DFT results

Within r²SCAN, Tc2AlSi [Fm-3m] is found to have a magnetic moment per atom of 0.00 μB per atom.

Within r2SCAN+rVV10, Ir3K2Te6 [R-3, No. 148] is found to have a magnetic moment per atom of 0.00 μB per atom.

Within r2SCAN+U+rVV10, Rb3Fe2Cl9 [P-3m1] is found to have a magnetic moment per atom of 0.00 μB per atom.

Within r2SCAN+rVV10, Ca5Li2 [R-3m, No. 166] is found to have a magnetic moment per atom of 0.00 μB per atom.

Cu4NaS4 [P2/c, No. 13] was studied in r²SCAN, where its magnetic moment per atom equals 0.00 μB per atom.

In5CoY [P4/mmm, No. 123] was studied in PBE, where its magnetic moment per atom equals 0.00 μB per atom.

Within PBE, La2MnI [Fd-3m] is found to have a magnetic moment per atom of 0.65 μB per atom.

Within r²SCAN, Ni8FeMg2La [R-3m, No. 166] is found to have a magnetic moment per atom of 0.49 μB per atom.

Within r2SCAN+rVV10, KCuO2 (potassium cuprate(III)) [Pmmm, No. 47] is found to have a magnetic moment per atom of 0.00 μB per atom.

LaReO2N2 [C2/c] was studied in HSE06, where its magnetic moment per atom equals 0.00 μB per atom.

Within PBE, Li2BC3 [P6/mmm, No. 191] is found to have a magnetic moment per atom of 0.00 μB per atom.

Within r²SCAN, Pt3W [I4/mmm, No. 139] is found to have a magnetic moment per atom of 0.00 μB per atom.

Fe5SiB2 [I4/mcm] was studied in PBE, where its magnetic moment per atom equals 1.09 μB per atom. As measured, it has a saturation moment per atom of 1.169 μB (tetragonal Cr5B3-type, powder, 10 K, M(H) magnetisation).

double perovskite InAgCs2F6 [Fm-3m, No. 225] was studied in PBE0, where its magnetic moment per atom equals 0.00 μB per atom.

Ta2Pr3N6 [I4/mmm, No. 139] was studied in r²SCAN (remark: 4f moments left out), where its magnetic moment per atom equals 0.00 μB per atom.

Within r²SCAN, Mn3Ca2Sb2O12 [R3, No. 146] (remark: the magnetic order is undecided) is found to have a magnetic moment per atom of 0.05 μB per atom.